When InGaNBi (Pmn21) (on the lattice of InGaNSb) is calculated with PET-OMat-S (machine-learned potential) (remark: without LO-TO splitting), the highest Γ-point phonon frequency is 524 cm-1.
We ran SevenNet-0 (machine-learned potential) on ScCuCoGa (F4̄3m) (same cell size and shape as ScIrCoGa) (remark: without LO-TO splitting) and found that its highest Γ-point phonon frequency is 205 cm-1.
When Ag2ZnGeTe4 (I-4) is calculated with GGA-PBEsol (remark: without LO-TO splitting), the highest Γ-point phonon frequency is 212 cm-1.
We ran HSE06+D3(BJ) on Hf₂GeS₄Se₂ (Cm) (same cell size and shape as Hf₂ZrS₄Se₂) (remark: without LO-TO splitting) and found that its highest Γ-point phonon frequency is 364 cm-1.
We ran r²SCAN on Ga₃BP₄ (R3m) (uniaxial ε_[0001] = +2%, ε⊥ = 0) (remark: without LO-TO splitting) and found that its highest Γ-point phonon frequency is 700 cm-1.
When AuIrS₂ (R3̄m) is calculated with LDA (remark: without LO-TO splitting), the highest Γ-point phonon frequency is 473 cm-1.
When PdAg₂F₆ (P3̄1m) is calculated with GGA-PBEsol (remark: without LO-TO splitting), the highest Γ-point phonon frequency is 518 cm-1.
We ran GGA-PBEsol on TiCo3Al2 (P4/mmm) (remark: without LO-TO splitting) and found that its highest Γ-point phonon frequency is 399 cm-1.
We ran HSE on Li₂MgZnBi₂ (P4̄m2) (remark: without LO-TO splitting) and found that its highest Γ-point phonon frequency is 326 cm-1.
When MgHg₄SeTe₄ (Imm2) (under an applied pressure of 2 GPa) is calculated with r²SCAN (remark: without LO-TO splitting), the highest Γ-point phonon frequency is 288 cm-1.
We ran rVV10 on ScBiSb2Se2Te4 (Pm) (remark: without LO-TO splitting) and found that its highest Γ-point phonon frequency is 210 cm-1.
When Y₃InN (Pm3̄m) is calculated with PET-OMat-S (machine-learned potential) (remark: without LO-TO splitting), the highest Γ-point phonon frequency is 401 cm-1.
When In₇Sn₂ (P3̄1m) (+1.6% biaxial (112̄0) strain at constant perpendicular cell length) is calculated with r²SCAN (remark: without LO-TO splitting), the highest Γ-point phonon frequency is 90 cm-1.
Experiment gives GaP (F-43m) a highest zone-centre phonon of 364.8 cm⁻¹ (far-infrared ellipsometry). When wurtzite gallium phosphide (P6₃mc) is calculated with GGA-PBEsol (remark: without LO-TO splitting), the highest Γ-point phonon frequency is 366 cm-1.
When HfAuAl (P6₃/mmc) is calculated with PET-OMat-S (machine-learned potential) (remark: without LO-TO splitting), the highest Γ-point phonon frequency is 305 cm-1.
When NiAs-type SnCu (P63/mmc) (+1% biaxial strain in the (0001) plane) is calculated with GGA-PBEsol (remark: without LO-TO splitting), the highest Γ-point phonon frequency is 240 cm-1.